{"formula": "NbRh2Al3", "sg": "#123", "xc": "PET-OMat-S (machine-learned potential)", "formation enthalpy [eV/atom]": -0.81}
{"formula": "LiI", "sg": "#164", "case": "+0.5% uniaxial strain along [1-100]", "xc": "r2SCAN+D3(BJ)", "frequency of the lowest Γ-point optical mode (negative values denote imaginary frequencies) [cm⁻¹]": 47.36}
{"formula": "YCuZn5", "sg": "P4/mmm", "xc": "DFT-HSE06", "theoretical band-gap energy [eV]": 0.00}
{"formula": "Sc2NbSiO7", "sg": "#8", "xc": "DFT-PBEsol", "bulk modulus B [GPa]": 133}
{"formula": "cristobalite-type BAsO4", "sg": "#82", "case": "+2.4% biaxial strain in the (110) plane", "xc": "DFT-HSE06", "mean atomic volume [Å3/atom]": 12.1, "experimental value": "unstrained BAsO4 (I-4): volume 11.26 Å³/atom (diffraction)"}
{"formula": "RuO2", "sg": "#136", "case": "-1.5% biaxial strain in the (001) plane", "xc": "GFN1-xTB (tight binding)", "mean atomic volume [Å3/atom]": 10.3, "experimental value": "unstrained RuO2 (P42/mnm): volume 10.46 Å³/atom (diffraction)"}
{"formula": "HfTi2S6", "sg": "#162", "case": "-1.5% biaxial strain in the (0001) plane", "xc": "B1WC", "theoretical minimum direct energy gap [eV]": 1.570}
{"formula": "MgTiO3", "sg": "#63", "xc": "DFT-PBEsol", "mean atomic volume [Å3/atom]": 9.6, "experimental value": "MgTiO3 (R-3): volume 10.26 Å³/atom (diffraction)"}